At the r2SCAN+rVV10 level, alpha-Bi2Se3 shows a theoretical bandgap of 0.39 eV. When it is measured, the band gap is 0.35 eV (rhombohedral alpha).

At the HSEsol level, 2H delafossite CuGaO2 shows a theoretical bandgap of 2.43 eV. In the lab, CuGaO2 (delafossite) shows an optical gap of 3.6 eV (direct absorption edge).

At the WC level, the (10-10) face of wurtzite InSb (15.9 Å thick layer) shows a theoretical bandgap of 0.43 eV. Experimentally, bulk InSb (zincblende, F-43m) has a band gap of 0.17 eV (300 K).

According to DFT (r2SCAN), the (110) face of molybdenum arsenide Mo5As4 (I4/m) (6.8 Å thick layer) has a theoretical bandgap of 0.00 eV.

At the LDA (VWN) level, an isolated sheet of Se1 Te1 Zr1 (P3m1) (1 layer thick) shows a theoretical bandgap of 0.00 eV.

According to DFT (PBEsol), Cs1 F2 N2 Re1 (C2/c) (remark: doubtful) has a theoretical bandgap of 1.06 eV.

According to PBEsol+U, the (0001) face of ilmenite NiTiO3 (9.2 Å thick layer) has a theoretical bandgap of 2.40 eV.

At the hybrid DFT (HSE06) level, the (11-20) face of Li1 Sb1 Te2 (R-3m) (6.4 Å thick layer) (remark: doubtful: the step to a band edge, which was taken from another method's bands, may not hold here) shows a theoretical bandgap of 0.00 eV.

According to PBE+D3, C1 O4 Sn1 (I-4) has a theoretical bandgap of 2.75 eV.

According to hybrid DFT (HSE06), an isolated sheet of platinum sulfide PtS2 (P-3m1) (3-layer-thick film) has a theoretical bandgap of 1.11 eV. In experiments on PtS2 (1T layered, P-3m1), the band gap is 1.03 eV (few layers, film, 3.8 nm, 77 K, STS).

At the HSE06@PBE level, delta-GaSe (P63mc) shows a theoretical bandgap of 1.52 eV. Experimentally, GaSe (P63mc) has a band gap of 3.5 eV (film, 1 layer, 77 K, scanning tunnelling spectroscopy).

According to rSCAN, the (11-20) face of ordered Ga0.5Al0.5As0.5Sb0.5 (R3m) (6.3 Å thick layer) has a theoretical bandgap of 0.22 eV.

At the PBEsol+D3(BJ) level, a (110) film of AlSb (about 8 Å thick, with Bi for the outermost Sb) shows a theoretical bandgap of 0.00 eV.

At the HSE06@PBE level, an isolated sheet of hexagonal GaS (1 layer thick) shows a theoretical bandgap of 3.33 eV. Experiment gives GaS (hexagonal layered, P63/mmc) an optical gap of 3.02 eV (few layers, film, 2 layers, UV-visible absorption spectroscopy).

At the WC level, a sheet of α-SnO (P4/nmm) (1 layer) shows a theoretical bandgap of 3.04 eV. In the lab, SnO (P4/nmm) shows an optical gap of 4.2 eV (nanostructure, 1 layer, electron energy-loss onset).

According to HSE06@PBE, the (100) face of ordered Ga0.5Al0.5N (Pmn21) (4.8 Å thick layer) has a theoretical bandgap of 2.74 eV.

According to PBE+D3, rock-salt BaTe (Fm-3m) has a theoretical bandgap of 1.47 eV.

At the PBE0@PBE level, an isolated sheet of Li1 O2 Sb1 (P4mm) (3-layer-thick film) shows a theoretical bandgap of 3.07 eV.

According to DFT (r2SCAN), the (110) face of RuRhAgAl intermetallic (F-43m) (6.6 Å thick layer) has a theoretical bandgap of 0.00 eV.

According to DFT (r2SCAN), the (100) face of As1 Nb1 Si1 (P4/nmm) (5.2 Å thick layer) has a theoretical bandgap of 0.00 eV. When bulk As1 Nb1 Si1 (PbFCl type, P4/nmm) is measured, the band gap is 0 eV (a metal, no gap).

At the PBEsol0 level, zinc-blende ScN shows a theoretical bandgap of 4.30 eV. When ScN (rock salt, Fm-3m) is measured, the band gap is 1.2 eV (ARPES).

At the DFT (PBEsol) level, the scandium gallium aluminum nitride ScGa2Al3N6 (P1) (remark: doubtful: it relaxed to a cell whose proportions differ from the given one's by over 8%) shows a theoretical bandgap of 3.07 eV.

According to HSE06@PBE, S1 Te2 Zn3 (C222) has a theoretical bandgap of 1.99 eV.

At the DFT (PBEsol) level, the (110) face of TiNi2Al intermetallic (Fm-3m) (4.2 Å thick layer) shows a theoretical bandgap of 0.00 eV. As measured, bulk TiNi2Al (Heusler, Fm-3m) has a band gap of 0 eV (a metal, no gap).